Computed values

- ScSCl [Pmmn]: optPBE-vdW bulk modulus 30 GPa
- Sc2NiAl3 [R-3m]: HSE06 density of states within about 0.2 eV of the Fermi level 0.552 states/eV per atom
- Co6NiSn2Si2 [P3m1]: PBEsol+DMFT calculated band gap 0.00 eV
- MoFeIrPb [R3m]: PET-OMat-S (machine-learned potential) elastic constant C44 44.90 GPa, highest zone-centre vibration of the computed cell 190.1 cm⁻¹, Poisson's ratio (Hill average) 0.362, longitudinal speed of sound in a polycrystal 4.168 km/s, transverse speed of sound in a polycrystal 1.938 km/s, elastic Debye temperature 255.3 K
- Ti4TaCrB4 [P3m1]: r2SCAN density of states within about 0.2 eV of the Fermi level 0.634 states/eV per atom, spin polarisation near the Fermi level 1.47 %, largest spin moment on one atom 2.447 μB
- Cs2MnF5 [P4/mmm], (001) in-plane biaxial strain of +0.5%: PET-OMat-S (machine-learned potential) (remark: not the ground state) volume 23.1 Å³/atom
- LiO [P63/mmc], started as wurtzite: r2SCAN (remark: doubtful) mean Fermi velocity 1.868 10⁵ m/s
- ZnAs2Te [R3m]: rev-vdW-DF2 hole mass (harmonic mean over directions) 0.229 m_e
- CoAg [P2_1/m]: MACE-MPA-0 (machine-learned potential) (remark: doubtful) lowest optical phonon at the zone centre (negative if imaginary) 44.80 cm⁻¹
- CrNi6Sb [P4/mmm], -0.8% uniaxial strain along [110]: MACE-MPA-0 (machine-learned potential) volume 12.1 Å³/atom
- SrPbNb4O12 [P2/m], keeping the BaSrNb4O12 lattice: PBEsol hole mass (harmonic mean over directions) 1.829 m_e
- SrSnS3 [Cmcm]: LDA volume 22.2 Å³/atom
- La2FeGaC [P4/mmm]: HSE06 density of states within about 0.2 eV of the Fermi level 0.531 states/eV per atom, spin polarisation near the Fermi level -2.93 %, largest spin moment on one atom 2.845 μB
- Zr3AlN [Cmcm], (010) in-plane biaxial strain of -0.8%: r2SCAN+D3(BJ)-ATM calculated band gap 0.00 eV
- VO [F-43m]: r2SCAN (remark: not the ground state) density of states within about 0.4 eV of the Fermi level 0.466 states/eV per atom, spin polarisation near the Fermi level 2.76 %, largest spin moment on one atom 1.818 μB
- WMn2Zn [P4/mmm]: PET-OMat-S (machine-learned potential) lowest optical phonon at the zone centre (negative if imaginary) 128.0 cm⁻¹
- Hf5Os4Co [P4/mmm]: r2SCAN energy of formation -0.72 eV/atom
- SrCa4Bi2O2 [Pmm2]: AM05 energy of formation -1.87 eV/atom
- LuPdAl [Pnma]: r2SCAN density of states within about 0.4 eV of the Fermi level 0.428 states/eV per atom
- TiHfN2 [R-3m]: HSE06 calculated band gap 0.00 eV
- C12H8Br2CuN4 [P-1]: MS-B86bl (remark: doubtful: it includes the strain energy of another functional's geometry) energy of formation 0.06 eV/atom
- GdOCl [P4/nmm], -3% uniaxial strain along [001]: optB86b-vdW+U+SOC net moment 2.32 μB/atom
- Ti4ZnSiC2 [P-6m2]: MS-PBEl (remark: doubtful: it includes the strain energy of another functional's geometry) energy of formation -0.70 eV/atom
- Sn3Te4 [R-3m]: rev-vdW-DF2 volume 32.2 Å³/atom
- MnCo2Sn [I4/mmm]: PBEsol+DMFT (remark: not the ground state) largest lasting moment of a d shell in the paramagnet 3.335 μB, largest instantaneous moment of a d shell 3.526 μB
- manganese mononitride (MnN) [I4/mmm], (100) in-plane biaxial strain of -1%: PBEsol lattice constant c 3.999 Å, density 6.827 g/cm³, mean distance to the nearest neighbour 1.999 Å, shortest distance from N to its first shell of neighbours 1.999 Å, longest distance from N to its first shell of neighbours 2.048 Å, strain normal to the (100) plane 0.642 %; vs measured: unstrained MnN (I4/mmm): a = 2.994, c = 4.175 Å (synchrotron powder X-ray diffraction)
- Ga4TeSe3 [Cm], uniaxial [010] strain of +0.8%: r2SCAN+D3(BJ) lattice constant a 13.24 Å, lattice constant b 7.728 Å, lattice constant c 9.226 Å, density 5.088 g/cm³, mean distance to the nearest neighbour 2.467 Å, shortest distance from Te to its first shell of neighbours 2.625 Å
- SrCaHf2O6 [P4/mmm]: PBEsol calculated smallest direct gap 3.956 eV
- Mg3N2 [P-3m1], +3% biaxial strain in the (11-20) plane: PBEsol volume 12.0 Å³/atom
- Pt2Si3 [P6_3/mmc], (10-10) in-plane biaxial strain of +2%: HSE06 density of states within about 0.2 eV of the Fermi level 0.221 states/eV per atom
- PbMg2Se2Te [Immm]: B3PW91 calculated band gap 1.50 eV
- Ti2CSn MAX phase: LDA density of states within about 0.2 eV of the Fermi level 0.482 states/eV per atom